## BeHgZn2Te4 [I-4]
PBEsol0+SOC results
theoretical widest band gap in the vicinity of the Fermi level: 2.451 eV
theoretical highest occupied to lowest unoccupied eigenvalue gap: 2.451 eV

## MgCN2 (magnesium cyanamide) [P63/mmc], Au_Mg, 1 of 18 replaced
DFT (LDA) results
theoretical widest band gap in the vicinity of the Fermi level: 2.003 eV
theoretical highest occupied to lowest unoccupied eigenvalue gap: 0.130 eV

## Ra2TlTaO6 [Fm-3m]
DFT-r2SCAN results
theoretical widest band gap in the vicinity of the Fermi level: 2.603 eV
theoretical highest occupied to lowest unoccupied eigenvalue gap: 2.603 eV

## CaMg2S3 [Immm], neutral Ca vacancy, 30-atom cell
SCAN+rVV10 results
remark: doubtful: the moment doesn't fit the electron count, so bands are partly filled on this k-mesh
theoretical widest band gap in the vicinity of the Fermi level: 3.719 eV
theoretical highest occupied to lowest unoccupied eigenvalue gap: 0.000 eV

## SrSnGeO5 [C2/c]
SCAN+rVV10 results
theoretical widest band gap in the vicinity of the Fermi level: 3.100 eV
theoretical highest occupied to lowest unoccupied eigenvalue gap: 3.100 eV

## Ga9NAs8 [P31m]
DFT-HSE06 results
theoretical widest band gap in the vicinity of the Fermi level: 0.401 eV
theoretical highest occupied to lowest unoccupied eigenvalue gap: 0.401 eV

## Cd4Hg2S3Te3 [P1]
DFT-HSE06 results
theoretical widest band gap in the vicinity of the Fermi level: 0.623 eV
theoretical highest occupied to lowest unoccupied eigenvalue gap: 0.623 eV

## BiTeO4 [P1], As_Bi (site 3 of 3), 1 of 8 replaced
DFT-PBEsol results
remark: doubtful: the cell isn't fully relaxed
theoretical widest band gap in the vicinity of the Fermi level: 2.177 eV
theoretical highest occupied to lowest unoccupied eigenvalue gap: 2.177 eV

## Pb3O4 (red lead) [Pbam]
r²SCAN+rVV10 results
theoretical widest band gap in the vicinity of the Fermi level: 1.258 eV
theoretical highest occupied to lowest unoccupied eigenvalue gap: 1.258 eV
experiment: Pb3O4 (P42/mbc): band gap 2.1 eV (n-type)

## β-strontium orthosilicate [P21/c], Hf_Sr (8-fold site), 1 of 8 replaced
revM06 results
theoretical widest band gap in the vicinity of the Fermi level: 5.333 eV
theoretical highest occupied to lowest unoccupied eigenvalue gap: 2.511 eV
total spin moment per cell: 2 Bohr magnetons

## MgZn2SSe2 [I-4m2]
DD-r²SCANH results
theoretical widest band gap in the vicinity of the Fermi level: 3.590 eV
theoretical highest occupied to lowest unoccupied eigenvalue gap: 3.590 eV

## Ca4SeTe3 [Cmmm], As substituting for Se, 1 in 4
vdW-DF-cx results
theoretical widest band gap in the vicinity of the Fermi level: 1.593 eV
theoretical highest occupied to lowest unoccupied eigenvalue gap: 0.000 eV

## chalcopyrite copper indium sulfide [I-42d], Fe_In, 1 of 8 replaced
DFT-r2SCAN results
theoretical widest band gap in the vicinity of the Fermi level: 0.280 eV
theoretical highest occupied to lowest unoccupied eigenvalue gap: 0.280 eV
experiment: undoped CuInS2 (I-42d): band gap 1.57 eV

## BaOsCoO6 [P312], neutral Co_i, 27-atom simulation cell
DFT-HSE06 results
theoretical widest band gap in the vicinity of the Fermi level: 1.749 eV
theoretical highest occupied to lowest unoccupied eigenvalue gap: 1.749 eV
total spin moment per cell: 0.000 Bohr magnetons
maximum site-projected spin moment: 0.027 Bohr magnetons

## La5LuO9 [P3m1], neutral V_O (site 8 of 9), 45-atom simulation cell
DFT-HSE06 results
theoretical widest band gap in the vicinity of the Fermi level: 4.079 eV
theoretical highest occupied to lowest unoccupied eigenvalue gap: 0.747 eV

## 3R-indium monoselenide, Li_In (site 1 of 2), doped with 25% lithium
DFT (LDA) results
theoretical widest band gap in the vicinity of the Fermi level: 0.287 eV
theoretical highest occupied to lowest unoccupied eigenvalue gap: 0.287 eV
experiment: undoped InSe (rhombohedral, R3m): band gap 1.32 eV (indirect)

## CsNO2 (cesium nitrite) [P3121], Ra_Cs, 1 of 9 replaced
r²SCAN+rVV10 results
theoretical widest band gap in the vicinity of the Fermi level: 2.390 eV
theoretical highest occupied to lowest unoccupied eigenvalue gap: 0.054 eV

## InAlPAs [I212121], Ge_Al, 1 of 8 replaced
DFT (LDA) results
theoretical widest band gap in the vicinity of the Fermi level: 0.693 eV
theoretical highest occupied to lowest unoccupied eigenvalue gap: 0.000 eV

## Al3NP2 [P3m1], neutral P-on-Al antisite (site 1 of 6), 48-atom cell
DFT-r2SCAN results
theoretical widest band gap in the vicinity of the Fermi level: 0.259 eV
theoretical highest occupied to lowest unoccupied eigenvalue gap: 0.000 eV

## Ag2CO3 [P21/m], Au substituting for Ag, 1 in 12
DFT-PBEsol results
theoretical widest band gap in the vicinity of the Fermi level: 0.657 eV
theoretical highest occupied to lowest unoccupied eigenvalue gap: 0.657 eV
experiment: undoped Ag2CO3 (monoclinic, P21/m): band gap 2.5 eV

## Mg3SSe2 [Cc], Te_S, 1 of 6 replaced
DFT-HSE06 results
theoretical widest band gap in the vicinity of the Fermi level: 3.451 eV
theoretical highest occupied to lowest unoccupied eigenvalue gap: 3.451 eV

## rocksalt aluminum nitride, Cl_N, doped with 3.7% chlorine
DFT-HSE06 results
remark: doubtful: the moment doesn't fit the electron count, so bands are partly filled on this k-mesh
theoretical widest band gap in the vicinity of the Fermi level: 4.556 eV
theoretical highest occupied to lowest unoccupied eigenvalue gap: 0.000 eV
total spin moment per cell: 1.25 Bohr magnetons
maximum site-projected spin moment: 0.080 Bohr magnetons
experiment: undoped AlN (wurtzite, P63mc): band gap 6.2 eV (300 K, direct)

## HfZrTiS6 [P3m1], Se substituting for S (site 6 of 6), 1 in 24
HSE06+D3(BJ) results
theoretical widest band gap in the vicinity of the Fermi level: 1.238 eV
theoretical highest occupied to lowest unoccupied eigenvalue gap: 1.238 eV

## BaNiO3 (barium nickelate) [P63mc], Re_Ni, 1 of 6 replaced
RS-DDH results
remark: doubtful: the run may have ended in a false, metastable or unconverged electronic or spin state
theoretical widest band gap in the vicinity of the Fermi level: 1.290 eV
theoretical highest occupied to lowest unoccupied eigenvalue gap: 0.000 eV

## MgInGaO4 [Imma]
DFT-HSE06 results
theoretical widest band gap in the vicinity of the Fermi level: 3.651 eV
theoretical highest occupied to lowest unoccupied eigenvalue gap: 3.651 eV

## Na3GaI4 [I4/mmm]
DD-RSH-CAM results
theoretical widest band gap in the vicinity of the Fermi level: 3.306 eV
theoretical highest occupied to lowest unoccupied eigenvalue gap: 3.306 eV

## tetragonal SnTiO3
DFT-HSE06 results
theoretical widest band gap in the vicinity of the Fermi level: 2.290 eV
theoretical highest occupied to lowest unoccupied eigenvalue gap: 2.290 eV
experiment: SnTiO3 (R-3): band gap 1.82 eV (powder, diffuse reflectance)

## Ba2AlNbO6 (barium aluminum niobate) [P4/mmm], neutral V_Nb, 40-atom simulation cell
r²SCAN-L results
theoretical widest band gap in the vicinity of the Fermi level: 2.321 eV
theoretical highest occupied to lowest unoccupied eigenvalue gap: 0.000 eV

## Mg2Zn3S4Te [Cm]
DFT-HSE06 results
theoretical widest band gap in the vicinity of the Fermi level: 1.153 eV
theoretical highest occupied to lowest unoccupied eigenvalue gap: 1.153 eV

## Sc2VAlO6 [R3]
DFT-HSE06 results
remark: doubtful
theoretical widest band gap in the vicinity of the Fermi level: 3.040 eV

## MgZn6Se5Te2 [R3m]
DFT-HSE06 results
theoretical widest band gap in the vicinity of the Fermi level: 1.232 eV
theoretical highest occupied to lowest unoccupied eigenvalue gap: 1.232 eV

## orthorhombic potassium dihydrogen phosphate
DD-RSH-CAM results
theoretical widest band gap in the vicinity of the Fermi level: 10.63 eV
theoretical highest occupied to lowest unoccupied eigenvalue gap: 10.63 eV
experiment: KH2PO4 (tetragonal paraelectric, I-42d): band gap 7.6 eV